[DFT (LDA)] CdHg₃S₂Te₂ (#160): B_0 = 52 GPa
[DFT (r2SCAN)] Hf3CN (R3m): bulk resistivity at room temperature = 64 μΩ-cm
[DFT-PBEsol] TiNbCoAl₅ (#123): C33 = 230.9 GPa, C44 = 96.04 GPa, ν_VRH = 0.249, longitudinal sound speed in the polycrystalline material = 7.197 km/s, transverse sound velocity v_t of the polycrystalline aggregate = 4.162 km/s, elastic Debye temperature θ_D = 559.7 K
[OFR2] Ba₂ScSnO₆ (#225): computed VBM–CBM gap = 0.0 eV
[DFT-PBEsol] K2TiF6 (Fm-3m): lowest photon energy hν with α ≥ 10 μm⁻¹ = 5.290 eV, optical reflectivity at a wavelength of 589 nm = 5.429 %, refractive index n (λ = 589 nm) = 1.608, imaginary refractive index (589 nm) = 0.000, refractive index n (λ = 193 nm) = 1.601, imaginary refractive index (193 nm) = 0.356 [expt.: K2TiF6 (P-3m1): refractive index 1.475 (at 589 nm)]
[PET-OMAD-S (machine-learned potential)] NbCo2Cu (Fm-3m), -1.5% biaxial strain in the (001) plane (remark: without LO-TO splitting): ω_max(Γ) = 241 cm⁻¹
[DFT (r2SCAN)] ordered Rb₁.₅K₀.₅S (#115): conduction-band effective mass = 0.36 mₑ
[PET-OMAD-S (machine-learned potential)] Ti₄C₂AsP (#187) (remark: without LO-TO splitting): ω_max(Γ) = 597 cm⁻¹
[DFT (LDA)] LiBaOH (P4/nmm) (remark: without LO-TO splitting): ω_max(Γ) = 914 cm⁻¹
[DFT-PBEsol] PdNiSn (#129): lowest ω_opt(Γ) (< 0 if imaginary) = 52.53 cm⁻¹
[DFT-PBEsol] Ti4ZrCu (P4/mmm): formation energy from the elements = 0.0 eV per atom
[hybrid DFT (HSE06)] Pb₄O₂SBr₂ (#12): computed VBM–CBM gap = 2.4 eV
[vdW-DF2] hexagonal diamond Sn (P63/mmc), -1.5% biaxial strain in the (0001) plane: lowest ω_opt(Γ) (< 0 if imaginary) = 26.76 cm⁻¹
[DFT-PBEsol] B2 ruthenium aluminide (#221): ν_VRH = 0.279, longitudinal sound speed in the polycrystalline material = 6.807 km/s, transverse sound velocity v_t of the polycrystalline aggregate = 3.771 km/s, elastic Debye temperature θ_D = 529.5 K [expt.: Poisson's ratio 0.28 (polycrystal, experimental column of Table 8)]
[optB86b-vdW] Mo₃Nb (#63), on the lattice of Ta3Nb: density of electronic states g(E) within roughly 0.2 eV on either side of the Fermi level = 0.533 states/eV per atom
[TM] SrAuSi (#194): cell volume per atom = 24 Å3/atom
[DFT (LDA)] Al₂CF₂ (#164): lowest ω_opt(Γ) (< 0 if imaginary) = 126.1 cm⁻¹
[BLYP] Sr2Se3 (I41md), at 2 GPa: computed VBM–CBM gap = 0.3 eV
[Stillinger-Weber (force field)] Zn7Se4S2Te (Cm): transverse sound velocity v_t of the polycrystalline aggregate = 2.572 km/s, elastic Debye temperature θ_D = 301.9 K
[SOGGA] Mg₂Ge₂PBi₃ (#5), +6.75% shear strain between [001] and [010] (remark: doubtful: differences from other cells or methods may come from unequal k-meshes, smearings or other settings; without LO-TO splitting): ω_max(Γ) = 346 cm⁻¹
[DFT (r2SCAN)] ordered PtI₀.₅Br₁.₅ (#1), -3% biaxial strain in the (001) plane: strain energy = 3.427 meV/atom, average in-plane stress (σ_xx + σ_yy)/2 (tensile > 0) = -0.621 GPa
[hybrid DFT (HSE06)] Cu₃Al₃SeS₅ (#157): m_h* (harmonic average over directions) = 0.523 mₑ, energy of mixing ΔE_mix (reference states: CuAlSe₂ and CuAlS₂, both in space group P3m1) = 13.99 meV/atom
[rev-vdW-DF2] Rb₅CuSbAs (#160): C13 = 4.22 GPa, C33 = 40.02 GPa, C44 = 1.85 GPa, ν_VRH = 0.350
[PBEsol+SOC] MnFe₂Al₃ (#123), at 4 GPa: computed VBM–CBM gap = 0.0 eV